{"compound": "alpha-cristobalite SiO2", "space_group": "P41212", "system": "Ga substituting for Si, 1 in 8", "method": "PBE", "substitution energy E_sub [eV]": 5.63}
{"compound": "In2NAs (100)", "space_group": "Pmn2_1, no. 31", "system": "5.8-Å-thick slab", "method": "PBE", "ionization energy [eV]": 5.13}
{"compound": "Pd", "space_group": "Fm-3m, no. 225", "method": "PET-OMAD-S (machine-learned potential)", "V/N [Å3/atom]": 14.5, "experiment": "volume 14.75 Å³/atom (diffraction)"}
{"compound": "Be3CdS3Se (11-20)", "space_group": "R3m, no. 160", "system": "3.6-Å-thick slab", "method": "PBEsol", "surface energy per unit area [J m⁻²]": 0.25}
{"compound": "IrPtGe2", "space_group": "Pmn2_1, no. 31", "method": "r2SCAN+rVV10", "electronic DOS in a window of about ±0.2 eV centered on the Fermi energy [states/eV per atom]": 0.137}
{"compound": "ZrTaC2 (110)", "space_group": "P4/mmm, no. 123", "system": "6.9-Å-thick slab", "method": "r²SCAN", "electronic DOS in a window of about ±0.2 eV centered on the Fermi energy [states/eV per atom]": 0.268}
{"compound": "PtCuSn2", "system": "(10-10)-oriented slab, thickness ≈ 11 Å, Pb substituted for the outermost Sn", "method": "PBE", "work function φ [eV]": 3.91}
{"compound": "Cs4BiNbBr9Cl3", "space_group": "Cm", "method": "PBE", "crystallographic density D_x [g/cm3]": 3.761, "avg. NN distance r_NN [Å]": 2.856, "lattice parameter a [Å]": 13.80, "lattice parameter b [Å]": 8.059, "length of lattice vector c [Å]": 14.03, "β angle of the conventional unit cell [degrees]": 110.1}
{"compound": "ordered Sc0.75In0.25N (010)", "space_group": "C2/m, no. 12", "system": "8.1-Å-thick slab", "method": "PBE", "surface energy per unit area [J m⁻²]": 2.35}
{"compound": "PbSb2Te4", "space_group": "R-3m, no. 166", "system": "2D sheet, number of layers: 2", "method": "r²SCAN", "CBM depth below vacuum [eV]": 4.25}
{"compound": "W", "space_group": "Im-3m, no. 229", "system": "neutral interstitial nitrogen atom, periodic cell with 32 atoms", "method": "PBEsol", "greatest distance moved by any host atom [Å]": 0.341}
{"compound": "Ce2O2Te (101)", "space_group": "I4/mmm, no. 139", "system": "3.9-Å-thick slab", "method": "PBE", "magnetic moment per atom [μB per atom]": 0.40}
{"compound": "Zr5AuSn3", "space_group": "P6_3/mcm, no. 193", "method": "PBE", "V/N [Å3/atom]": 22.0}
{"compound": "CaAl2Si2-type BaCd2As2", "space_group": "P-3m1", "system": "(10-11) surface, 6.9 Å film", "method": "LDA", "CBM depth below vacuum [eV]": 3.58}
{"compound": "Cu2MnSn (001)", "space_group": "Cmcm, no. 63", "system": "4.3-Å-thick slab", "method": "PBEsol", "surface energy per unit area [J m⁻²]": 1.17}
{"compound": "bcc Fe", "space_group": "Im-3m, no. 229", "system": "cobalt substitutional, site fraction 1/32", "method": "PBE", "electronic DOS in a window of about ±0.4 eV centered on the Fermi energy [states/eV per atom]": 0.899, "near-E_F spin polarization [%]": 29.54, "total magnetic moment per cell [Bohr magnetons]": 70.15, "highest spin magnetic moment among all atomic sites [Bohr magnetons]": 2.317}
{"compound": "thortveitite-type Cd2As2O7 (110)", "system": "16.4-Å-thick slab", "method": "HSE06@PBE", "calculated bandgap [eV]": 3.52}
{"compound": "HfZrNb4C2N4", "space_group": "C2/m, no. 12", "method": "WC", "remark": "doubtful: it includes the strain energy of another functional's geometry", "enthalpy of formation [eV atom⁻¹]": -1.38}
{"compound": "MgZn3O4", "space_group": "Amm2", "method": "LDA", "remark": "doubtful: it includes the strain energy of another functional's geometry", "enthalpy of formation [eV atom⁻¹]": -1.86}
{"compound": "FeAl6", "space_group": "Cmcm, no. 63", "system": "neutral interstitial oxygen atom, periodic cell with 28 atoms", "method": "PBEsol+U", "electronic DOS in a window of about ±0.4 eV centered on the Fermi energy [states/eV per atom]": 0.344}
{"compound": "Mn3Ge (111)", "space_group": "Pm-3m, no. 221", "system": "10.4-Å-thick slab", "method": "PET-OMat-S (machine-learned potential)", "surface energy per unit area [J m⁻²]": 1.69}
{"compound": "t-HfO2 (100)", "system": "9.0-Å-thick slab", "method": "PBEsol", "calculated bandgap [eV]": 3.11, "experiment": "bulk HfO2 (P21/c): band gap 5.9 eV"}
{"compound": "TiSiC2 (11-20)", "space_group": "P3m1, no. 156", "system": "8.1-Å-thick slab", "method": "PBEsol", "CBM depth below vacuum [eV]": 3.40}
{"compound": "MoGeSi", "space_group": "I4mm", "system": "(110) surface, 9.2 Å film", "method": "optB88-vdW", "calculated bandgap [eV]": 0.00}
{"compound": "TiTaSi4", "space_group": "Amm2", "system": "(010) surface, 7.1 Å film", "method": "PBEsol", "electronic DOS in a window of about ±0.2 eV centered on the Fermi energy [states/eV per atom]": 0.465}
{"compound": "rock-salt TiN", "space_group": "Fm-3m, no. 225", "method": "TPSS", "electronic DOS in a window of about ±0.4 eV centered on the Fermi energy [states/eV per atom]": 0.392}
{"compound": "YSc2AlN4", "space_group": "P2/m, no. 10", "method": "PBEsol", "average bond length from Sc to its 6 closest atoms [Å]": 2.245, "average bond length from Al to its 6 closest atoms [Å]": 2.213}
{"compound": "ZrS (110)", "space_group": "P4/nmm, no. 129", "system": "7.7-Å-thick slab", "method": "RPBE", "work function φ [eV]": 2.77}
{"compound": "WMoS4", "space_group": "P-6m2", "system": "neutral W vacancy, 24-atom cell, from the pure elements", "method": "PET-MAD-S 1.6+D3(BJ) (machine-learned potential)", "ΔE_f [eV]": 5.63}
{"compound": "ordered W0.5Mo0.5Te2", "space_group": "Pmn2_1, no. 31", "system": "2D sheet, layer count 1", "method": "PET-OMat-S (machine-learned potential)", "remark": "doubtful: it includes the strain energy of another functional's geometry", "enthalpy of formation [eV atom⁻¹]": -0.18}
{"compound": "TiNbC2 (11-20)", "space_group": "R-3m, no. 166", "system": "4.6-Å-thick slab", "method": "r²SCAN", "electronic DOS in a window of about ±0.2 eV centered on the Fermi energy [states/eV per atom]": 0.523}
{"compound": "GaAlPSb", "space_group": "R3m, no. 160", "system": "phosphorus-site sulfur, site fraction 1/7", "method": "PBEsol", "lattice parameter a [Å]": 4.102, "length of lattice vector c [Å]": 20.10, "⟨d_NN⟩ (dopant site, 4-fold coordination) [Å]": 2.511, "change in average atomic volume [%]": 0.401}